DFT results

With HSE06@PBE, we obtain for a two-dimensional crystal of Al8Te2Se3S3 (Cm) (2 layers) a calculated E_g^dir of 1.998 eV. Calculations on the (010) surface of Si2GeN4 (P21/m) (5.9 Å film) with HSE06@PBE yield a calculated E_g^dir of 2.958 eV. With PBE0@PBE, we obtain for a two-dimensional crystal of SnGeSeTe (Pmc21) (1 layer) a calculated E_g^dir of 1.931 eV. With PBE, we obtain for the (010) face of TlTaS3 (Pnma) (3.5 Å film) a calculated E_g^dir of 1.265 eV. In the lab, bulk TlTaS3 (Pnma) shows an optical gap of 0.78 eV (at an unstated temperature). Calculations on a film, in (110) orientation, of AlAs (about 14 Å thick, with P for the outermost As) with HSE06 yield a calculated E_g^dir of 2.082 eV. Calculations on the (001) surface of rutile HfO2 (P42/mnm) (9.7 Å film) with HSE06@PBE yield a calculated E_g^dir of 5.525 eV. As measured, bulk HfO2 (phase not stated) has a smallest direct gap of 5.9 eV. With HSE06@PBE, we obtain for the (010) face of ordered Cd0.5Zn0.5O (Pmc21) (12.1 Å film) a calculated E_g^dir of 1.647 eV. Calculations on the (0001) surface of hexagonal diamond Si (P63/mmc) (12.6 Å film, hydrogen-capped) with HSE06@PBE yield a calculated E_g^dir of 2.025 eV. As measured, bulk Si (Fd-3m) has a smallest direct gap of 3.5 eV (single crystal, approximate). Calculations on the (001) face of AgTcO4 (I41/a) (11.1 Å film) with HSE06 yield a calculated E_g^dir of 2.315 eV. With PBEsol+D3(BJ), we obtain for the (10-10) face of ordered Mg0.5Zn0.5Se (R-3m) (7.7 Å film) a calculated E_g^dir of 0.509 eV. Calculations on the (110) face of low-cristobalite GaPO4 (4.8 Å film) with HSE06@PBE yield a calculated E_g^dir of 6.483 eV. In the lab, bulk GaPO4 (P3121) shows a band gap of 7.1 eV. With HSE06@PBE, we obtain for orthorhombic ZnSiN2 a calculated E_g^dir of 5.199 eV. With HSE06@PBE, we obtain for the (110) face of GeSe2 (I-42d) (10.7 Å film) a calculated E_g^dir of 2.340 eV. Measurements on bulk GeSe2 (P21/c) find a band gap of 2.5 eV (crystalline). Calculations on the (11-20) face of ordered AgCl0.5Br0.5 (R-3m) (4.1 Å film) with HSE06@PBE yield a calculated E_g^dir of 4.112 eV. Calculations on a two-dimensional crystal of As2Se3 (C2/m) (3 layers) with HSE06 yield a calculated E_g^dir of 1.203 eV. In the lab, bulk As2Se3 (phase not stated) shows a smallest direct gap of 2.0 eV (single crystal, 300 K, optical absorption). Calculations on the (0001) face of hexagonal LaCl3 (P63/m) (10.8 Å film) with HSE06 yield a calculated E_g^dir of 5.720 eV. In the lab, bulk LaCl3 (P63/m) shows a band gap of 7.0 eV.